Calculated properties

According to r2SCAN-L, Ca5Al4Sn in P4/mmm has a near-Fermi-level density of states (DOS, window half-width ≈ 0.2 eV) of 0.436 states/eV per atom. At the rVV10 level, tetrafluorobenzene (C<sub>6</sub>H<sub>2</sub>F<sub>4</sub>) in P2<sub>1</sub>/c (P = 8 GPa) shows a theoretical band-gap energy of 3.39 eV. At the RPA@r2SCAN level, LaTaN<sub>2</sub>O in Fmmm (Fmmm input geometry) shows a ΔE<sub>f</sub> of -2.06 eV atom⁻¹. According to PBEsol, La<sub>2</sub>Ru<sub>2</sub>CPb<sub>2</sub> in C2/m has an atomic volume of 22.3 Å³ per atom. At the GLLB-SC level, SrCF in C2/m (-1.5% biaxial strain in the (001) plane) shows an electron band mass of 1.00 m₀. According to PET-OMat-S (machine-learned potential), CoNi<sub>3</sub>Ge<sub>2</sub> in P4mm has a B<sub>0</sub> of 168 GPa. According to HSE06, MgZnSe<sub>2</sub> in Pmm2 has an atomic volume of 24.7 Å³ per atom. According to BEEF-vdW, CuInSn6 in R-3 has a near-Fermi-level density of states (DOS, window half-width ≈ 0.2 eV) of 0.498 states/eV per atom. According to LDA, WSSe in P3m1 (P3m1 order with 33% unlike pairs) (remark: doubtful: it includes the strain energy of another functional's geometry) has an E − E(P3m1 order, 13% unlike pairs) of -0.436 meV per atom. At the PET-OMAD-S (machine-learned potential) level, Cd<sub>3</sub>STe<sub>2</sub> in P3m1 shows an atomic volume of 30.9 Å³ per atom. According to PBEsol, BiTlF6 in Fm-3m (+2.4% uniaxial strain along [001], other dimensions held) has an electron band mass of 0.40 m₀. According to PBEsol, La<sub>2</sub>TaNbO<sub>8</sub> in C2 ((100) biaxial strain, ε<sub>∥</sub> = -2.25%, ε<sub>⊥</sub> = 0) has an E<sub>strained</sub> − E<sub>unstrained</sub> of 14.11 meV per atom and an average in-plane stress (tensile positive) of -7.792 GPa. According to CAM-B3LYP, In<sub>2</sub>Ga<sub>4</sub>SeS<sub>5</sub> in Cm has a theoretical E<sub>g</sub> (direct) of 4.641 eV. According to HSE06, SrInAs in P-6m2 (remark: doubtful: the cell is unstable against strain in DFT) has an elastic stiffness c11 of 18.88 GPa, an elastic stiffness c12 of 104.6 GPa, an elastic stiffness c13 of 11.69 GPa, an elastic stiffness c33 of 50.56 GPa and an elastic stiffness c44 of 21.93 GPa. According to LDA, FeCoB<sub>2</sub> in Amm2 (biaxially strained by +3% in the (100) plane) has a total magnetic moment per atom of 0.21 Bohr magnetons per atom. According to r2SCAN, Sr<sub>12</sub>Si<sub>3</sub>GeO<sub>4</sub> in Pm (uniaxial strain ε = -1.5% along [001]) has an electron band mass of 0.17 m₀. At the HSE06 level, ZnInGaSe<sub>3</sub>Te in P1 (uniaxial strain ε = -1.2% along [100]) shows an electron band mass of 0.16 m₀. At the AM05 level, Mg3RuPd2InGe2 in Amm2 shows a near-Fermi-level density of states (DOS, window half-width ≈ 0.2 eV) of 0.430 states/eV per atom. According to PBEsol, manganese(II) carbodiimide (MnCN<sub>2</sub>) in P6<sub>3</sub>/mmc (remark: not the ground state) has an isotropic shear modulus μ (Hill approximation) of 31.30 GPa, a Young's modulus E in the Hill approximation of 83.51 GPa, an elastic stiffness c11 of 108.5 GPa, an elastic stiffness c12 of 34.51 GPa, an elastic stiffness c13 of 63.02 GPa and an elastic stiffness c33 of 328.1 GPa. At the PBEsol level, Co<sub>2</sub>PtPdSi<sub>2</sub> in P-4m2 shows a B<sub>0</sub> of 207 GPa. At the r2SCAN level, Mg<sub>2</sub>SnSe<sub>4</sub> in Fd-3m shows an atomic volume of 24.7 Å³ per atom. According to r2SCAN, Mg<sub>4</sub>Pt<sub>2</sub>GaSn in P-6m2 (uniaxial strain ε = -0.5% along [1-100]) has an atomic volume of 18.6 Å³ per atom. At the r2SCANh level, open-framework Si (Si24) in Cmcm (+1.6% uniaxial strain along [001]) shows a theoretical E<sub>g</sub> (direct) of 1.244 eV. Experiment gives unstrained Si (Cmcm) a smallest direct gap of 1.39 eV (powder, optical absorption edge). At the PET-MAD-S 1.6 (machine-learned potential) level, BaCu4Sb2 in R-3m (remark: without LO-TO splitting) shows a highest phonon wavenumber at q = 0 (without LO–TO splitting) of 182 1/cm.